* tetragonal PbCs₂Cl₂At₂ (#139), +2% uniaxial strain along [110], other dimensions held: r²SCAN static permittivity 12.4
* thoreaulite (Ta₂SnO₆): r²SCAN density 8.201 g/cm³, mean distance to the nearest neighbour 1.932 Å, lattice constant a 17.26 Å, lattice constant b 4.870 Å, lattice constant c 5.556 Å, β of the conventional cell 91.39 °
* orthorhombic AuCuRuV (#47): GGA-PBEsol net moment 0.23 μB per atom
* orthorhombic CoScC₂ (#38): r²SCAN (remark: without LO-TO splitting) top optical phonon 1375 cm⁻¹
* trigonal Zn₂Cu₂LaBa (#164): HSE density of states within about 0.2 eV of the Fermi level 0.534 states/eV per atom
* monoclinic Mo₂Ta₂CN₃ (#6): r²SCAN density 12.00 g/cm³, mean distance to the nearest neighbour 2.181 Å, lattice constant a 5.685 Å, lattice constant b 2.922 Å, lattice constant c 5.801 Å, β of the conventional cell 119.2 °
* trigonal HgCd₂S₂Te (#156): PBE0 theoretical band gap 0.89 eV
* tetragonal Cu₅Co (#123): MACE-MPA-0 (machine-learned potential) shear modulus (Hill average) 52.09 GPa, Young's modulus (Hill average) 138.8 GPa, elastic constant C11 238.5 GPa, elastic constant C12 60.83 GPa, elastic constant C13 115.6 GPa, elastic constant C33 180.6 GPa
* trigonal Sn₂Hg₂CaSr (#156): r²SCAN lowest optical phonon at the zone centre (negative if imaginary) 51.02 cm⁻¹
* orthorhombic TaNi₆Sb (#65): HSE lowest optical phonon at the zone centre (negative if imaginary) 90.66 cm⁻¹
* AgCuHgSiS4 (I-4): TM volume 20.4 Å³ per atom
* Rb3KH4 (Cmmm): GGA-PBEsol energy of formation -0.19 eV per atom
* stannite-type copper cadmium tin sulfide: PET-OMAD-S (machine-learned potential) bulk modulus 72 GPa
* PRhF6 (R-3): GGA-PBEsol density 4.081 g/cm³, mean distance to the nearest neighbour 1.725 Å, lattice constant a 5.053 Å, lattice constant c 13.68 Å, mean distance from the P site to its 6 nearest neighbours 1.632 Å
* Ir2Co4AlGa5 (I4/mmm): GGA-PBEsol volume 12.2 Å³ per atom
* monoclinic Bi₂Br₄ICl (#8): vdW-DF3-opt1 lowest optical phonon at the zone centre (negative if imaginary) 34.32 cm⁻¹
* tetragonal Cu₂SrO₂ (#141): r²SCAN (remark: without LO-TO splitting) top optical phonon 614 cm⁻¹
* CuNbAl2 (P4/mmm): r²SCAN theoretical band gap 0.00 eV
* Zn2GeTe4 (I-42m): GGA-PBEsol volume 29.7 Å³ per atom
* full-Heusler SnCo₂Sc: OFR2 net moment 0.26 μB per atom [lab value: saturation moment per atom 0.255 μB (at 4.2 or 5 K)]
* triclinic AuOCl (gold oxychloride) (#2): r²SCAN+D3(BJ) density 7.505 g/cm³, mean distance to the nearest neighbour 2.095 Å, lattice constant a 3.934 Å, lattice constant b 4.865 Å, lattice constant c 5.762 Å, mean distance from the O site to its 3 nearest neighbours 2.313 Å
* monoclinic ScSbSe₃ (#11): r²SCAN mean distance from the Sb site to its 6 nearest neighbours 2.949 Å
* hexagonal PtNbSi (#186): PET-OMat-S (machine-learned potential) lowest optical phonon at the zone centre (negative if imaginary) 86.38 cm⁻¹
* rhombohedral WV₂B₆ (#166): rMS-RPBEl theoretical band gap 0.00 eV
* tetragonal ordered Mo₀.₅W₂.₅Co (#115): HSE12s (remark: doubtful) volume 15.1 Å³ per atom
* tetragonal Al₄ZnNi (#141): SevenNet-0 (machine-learned potential) (remark: without LO-TO splitting) top optical phonon 338 cm⁻¹
* cubic KNbF₆ (potassium hexafluoroniobate) (#225): vdW-DF volume 23.5 Å³ per atom [lab value: KNbF6 (P-4c2): volume 16.85 Å³/atom (diffraction)]
* tetragonal CdHf₅ (#123), +1% uniaxial strain along [100]: r²SCAN density of states within about 0.2 eV of the Fermi level 1.092 states/eV per atom, energy relative to the unstrained cell 0.798 meV/atom, uniaxial stress, positive in tension 1.072 GPa
* monoclinic Cr₄La₄SeS (#12): r²SCAN+rVV10 (remark: not the ground state; doubtful) volume 23.1 Å³ per atom
* monoclinic SnHgCs₂S₄ (#5): AK13 mean electronic relative permittivity 3.878, long-wavelength refractive index (mean over directions) 1.969
* cubic PtPdTi₆ (#200), +2.25% biaxial strain in the (110) plane: PET-OMat-S (machine-learned potential) volume 16.4 Å³ per atom
* tetragonal AlCa₂O₄ (#139): SevenNet-0 (machine-learned potential) energy of formation -2.75 eV per atom